Simulation summary

Within MS-PBEl, Co3PtNi2 [P3m1] is found to have a density of states within about 0.2 eV of the Fermi energy of 0.780 states/eV per atom, a near-EF spin polarization of -60.55 % and a maximum local spin moment of 1.866 μ_B.
Within HSE, UPt2In [I4/mmm] ((001) biaxial strain, ε = +2%) is found to have a net magnetic moment μ of 0.00 μB per atom.
Within LAK, TiMo2 [Fd-3m] is found to have a V/N of 17.5 Å3/atom.
Within GGA-PBEsol, NbCo [P2/m] is found to have a V/N of 13.6 Å3/atom.
Within TM, cubic double perovskite Ba2GdNbO6 is found to have a V/N of 15.4 Å3/atom. Experimentally, Ba2GdNbO6 (I4/m) has a volume of 15.33 Å³/atom (diffraction).
HP1-SiS2 [P21/c] (under uniaxial strain of -3.6% in the [001] direction, other dimensions fixed) was studied in BEEF-vdW (remark: doubtful), where its conduction-band effective mass equals 0.86 mₑ.
BaZrPb2O6 [P4mm] was studied in revTPSS (remark: doubtful), where its directionally averaged hole effective mass (harmonic mean) equals 0.684 mₑ.
Within r2SCAN+D3(BJ), W2MoReSe8 [Imm2] is found to have a largest Se–ligand distance in the first coordination shell of 2.580 Å.
TaRhNi4 [F-43m] (+2% biaxial strain in the (111) plane) was studied in PET-OMat-S (machine-learned potential), where its energy difference ΔE with respect to the unstrained lattice equals 12.01 meV/atom and its half-trace of the in-plane stress tensor (compression negative) equals 7.557 GPa.
CoIn2 [Fddd] was studied in HSE, where its V/N equals 17.9 Å3/atom. As measured, CoIn2 (Fddd) has a volume of 18.46 Å³/atom (diffraction).
Si [C2/m] was studied in GGA-PBEsol, where its V/N equals 21.5 Å3/atom. In experiments on Si (Fd-3m), the volume is 20.02 Å³/atom (diffraction).
Nb5W4Ta [P4/mmm] was studied in GGA-PBEsol, where its density of states within about 0.2 eV of the Fermi energy equals 0.788 states/eV per atom, its C11 equals 367.3 GPa, its C12 equals 170.6 GPa, its C13 equals 171.4 GPa and its C33 equals 352.0 GPa.
Within PBEsol+SOC, UIrGa5 [P4/mmm] (uniaxial [100] strain of +1%) is found to have a density of states within about 0.2 eV of the Fermi energy of 0.667 states/eV per atom.
CoPS [Pmn21] was studied in PET-OMat-S (machine-learned potential) (remark: without LO-TO splitting), where its ω_max(Γ) equals 446 cm^-1.
Within HSE, NaAgTlAlS4 [I-4] is found to have a computed smallest direct gap of 2.432 eV and a directionally averaged hole effective mass (harmonic mean) of 1.261 mₑ.
LiPt4Ni2Pd2 [Imm2] was studied in HSE, where its computed band gap equals 0.00 eV.
Within r²SCAN, CoPtPd5 [R3m] is found to have a density of 12.86 g/cm³, a nearest-neighbor distance averaged over all atoms of 2.674 Å, an a-axis length of 2.735 Å, a unit cell dimension c of 47.00 Å and a mean bond length between the Pd site and its 12 nearest neighbours of 2.746 Å.
V6Cr2Mo3In [Immm] (P = 3 GPa) was studied in HSE, where its V/N equals 13.6 Å3/atom.
Within AM05, NiAg2Mn2O6 [R3] (remark: doubtful: it includes the strain energy of another functional's geometry) is found to have a formation energy of -1.11 eV per atom.
Within r²SCAN, Mn2PtIn3 [P4/mmm] is found to have a V/N of 18.2 Å3/atom.
Within rev-vdW-DF2, Se [C2221] (uniaxial [010] strain of -3%) is found to have a largest Se–ligand distance in the first coordination shell of 2.516 Å and a mean transverse normal strain of 1.592 %.
Within HSE, Ru3CoCu6Al2 [Cm] (+4.5% uniaxial strain along [010], other dimensions held) is found to have a net magnetic moment μ of 0.35 μB per atom.
CuMg3O4 [R-3m] (using the CdMg3O4 cell parameters) was studied in GGA-PBEsol, where its net magnetic moment μ equals 0.12 μB per atom.
Within mBEEF, Fe2Pd3Ni3 [Pmmm] is found to have a net magnetic moment μ of 1.25 μB per atom.